Simulation summary

AgLiClBr (P3m1), +1% biaxial strain in the (10-10) plane
functional: GGA-PBE
average volume per atom: 26.6 Å3/atom

CaFeF4 (#140), under biaxial strain of +2.4% in the (001) plane
functional: GGA-PBEsol
average volume per atom: 12.9 Å3/atom

Si5Ge4Sn (R3m), at 2 GPa
functional: MACE-MPA-0 (machine-learned potential)
average volume per atom: 22.3 Å3/atom

ordered Ge0.7Si0.3 (#160)
functional: SevenNet-l3i5 (machine-learned potential)
average volume per atom: 22.6 Å3/atom

MnFeCo2Pt2Ni2 (#123)
functional: r²SCAN
remark: doubtful: it relaxed to a cell whose proportions differ from the given one's by over 8%
average volume per atom: 12.6 Å3/atom

ZnSe (#194)
functional: GGA-PBE
average volume per atom: 19.5 Å3/atom
measured: ZnSe (F-43m): volume 22.55 Å³/atom (diffraction)

Tl4Ga4SSe7 (#156)
functional: PBE+D3(BJ)
average volume per atom: 27.2 Å3/atom

rhombohedral Al4C3 (R-3m), -1% uniaxial strain along [0001]
functional: GGA-PBE
average volume per atom: 11.6 Å3/atom
measured: unstrained Al4C3 (R-3m): volume 11.42 Å³/atom (diffraction)

GeSi5 (#156), 3 GPa
functional: PET-OMAD-S (machine-learned potential)
average volume per atom: 19.7 Å3/atom

Co3Ni2Si10 (#12), under biaxial strain of +2.4% in the (001) plane
functional: r²SCAN
average volume per atom: 12.9 Å3/atom

AlCu (P-1)
functional: r²SCAN
average volume per atom: 13.7 Å3/atom
measured: AlCu (C2/m): volume 14.03 Å³/atom (diffraction)

antifluorite Mg2Ge (Fm-3m)
functional: PET-OMAD-S (machine-learned potential)
average volume per atom: 21.4 Å3/atom

YGa2AlN4 (Pm)
functional: PET-OMat-S (machine-learned potential)
average volume per atom: 13.0 Å3/atom

NbZr3Si2Ge2 (#6)
functional: GGA-PBE
average volume per atom: 17.7 Å3/atom

TaSnSe4 (#164), under biaxial strain of -3% in the (0001) plane
functional: PBE+D3(BJ)
average volume per atom: 22.3 Å3/atom

FeCoPt2 (#119)
functional: EAM (force field)
average volume per atom: 12.8 Å3/atom

ThRu2Ge2 (I4/mmm)
functional: PET-OMat-S (machine-learned potential)
average volume per atom: 18.5 Å3/atom

TaNb2P3 (#43), under biaxial strain of -0.75% in the (001) plane
functional: GGA-PBEsol
average volume per atom: 15.4 Å3/atom

AgInTe2 (#156)
functional: PET-OMat-S (machine-learned potential)
average volume per atom: 35.3 Å3/atom
measured: AgInTe2 (I-42d): volume 33.02 Å³/atom (diffraction)

CuGaSeTe (#24), under biaxial strain of +1% in the (001) plane
functional: revPBE
average volume per atom: 26.8 Å3/atom

Te (#12)
functional: r²SCAN
average volume per atom: 32.7 Å3/atom
measured: Te (P3121): volume 34.00 Å³/atom (diffraction)

Sr2HfMnO6 (#123)
functional: GGA-PBEsol
remark: not the ground state
average volume per atom: 12.4 Å3/atom

VNi9Al2 (#123)
functional: GGA-PBE
average volume per atom: 11.2 Å3/atom

TaMo3N4 (#10)
functional: r²SCAN
average volume per atom: 10.2 Å3/atom

La2Ni2Ga3Al (Amm2), -3% biaxial strain in the (010) plane
functional: MACE-MPA-0 (machine-learned potential)
average volume per atom: 19.4 Å3/atom

Mo2S2SeTe (P3m1), +2.4% biaxial strain in the (0001) plane
functional: PBE+D3(BJ)
average volume per atom: 20.0 Å3/atom

ordered Ti0.5Zr0.5O2 (#31)
functional: SevenNet-l3i5 (machine-learned potential)
average volume per atom: 12.0 Å3/atom

Sc2Os3Co2C4 (Pbam)
functional: GGA-PBE
average volume per atom: 12.1 Å3/atom

NbVN2 (Pmma)
functional: GGA-PBEsol
average volume per atom: 9.5 Å3/atom

V3RuCN3 (#156)
functional: r2SCAN+rVV10
average volume per atom: 9.0 Å3/atom

WSeTe (#186), under biaxial strain of +0.75% in the (0001) plane
functional: PBE+D3(BJ)
average volume per atom: 22.2 Å3/atom

HfNbTi2Si4 (#47), 2.5 GPa
functional: r²SCAN
average volume per atom: 15.3 Å3/atom